Calculated properties

## Ni3In (I4/mmm)
AM05 results
ΔE_f: -0.02 eV/atom
observed: Ni3In (P63/mmc): formation enthalpy = -46.93 kJ/mol (298.15 K, experimental value quoted from Schmid)

## Al2 In1 P3 (P3m1), (0001)-plane biaxial strain: +1%, cell clamped out of plane
r2SCAN results
energy difference ΔE with respect to the unstrained lattice: 2.709 meV per atom
direction-averaged in-plane stress σ_ip (positive for tension): 1.942 GPa

## Ag1 Na1 Rb2 S4 Ti1 (C222), cell parameters taken from Rb2NaAgTiSe4
r2SCAN results
remark: without LO-TO splitting
highest-frequency Γ mode without LO–TO splitting: 410 cm-1

## Al6 Co1 Ir2 Nb2 Ti1 (Cmmm)
SCAN results
remark: doubtful: it includes the strain energy of another functional's geometry
ΔE_f: -0.74 eV/atom

## Cd5 Se4 Te1 (C2/m)
rev-vdW-DF2 results
DOS within ~0.2 eV of E_F: 0.270 states/eV per atom

## In1 Ru2 Ta1 (Fm-3m)
HSE06 results
remark: doubtful
calculated lowest direct bandgap: 0.496 eV

## CaPbTeBr2 (P2/m)
rVV10 results
ΔE_f: -1.46 eV/atom

## Gd3GaO6 (Cm)
r2SCAN results
remark: doubtful: the cell and its end members may not have kept one structure
alloy formation enthalpy from the C2/m parent compounds Ga2O3 and Gd2O3: 153.7 meV per atom

## K2 Rb2 S1 Se1 (Pmn2_1), under biaxial strain of -0.5% in the (010) plane
r2SCAN results
cell parameter a: 5.065 Å
lattice parameter b: 8.431 Å
lattice constant c: 9.586 Å
density: 2.922 g/cm^3
mean nearest-neighbor separation: 3.261 Å
minimum first-shell distance around K: 3.159 Å

## Ge3 Mo1 Pd3 Ti2 (Amm2)
HSE03 results
DOS within ~0.2 eV of E_F: 0.560 states/eV per atom

## Be2 Cd2 S3 Se1 (P3m1)
PET-OMat-S (machine-learned potential) results
ΔE_f: -0.64 eV/atom

## Ti3InGa2 (P4/mmm)
HSE06 results
remark: doubtful: it includes the strain energy of another functional's geometry
ΔE_f: -0.43 eV/atom

## Al2 Cu1 Pt1 (I4/mmm)
r2SCAN results
softest optical mode frequency at q = 0 (negative if unstable): 96.25 cm-1

## Cd1 Mg1 O4 Zn2 (I-4m2), under biaxial strain of +1% in the (001) plane
M06-2X results
calculated lowest direct bandgap: 7.253 eV

## LaAl2Si2 (P-3m1), +3% biaxial strain in the (0001) plane
PBEsol+D3 results
V/N: 21.6 A^3/atom

## Ag2 Cd1 Ge1 Se3 Te1 (Cm)
PBE0 results
V/N: 28.0 A^3/atom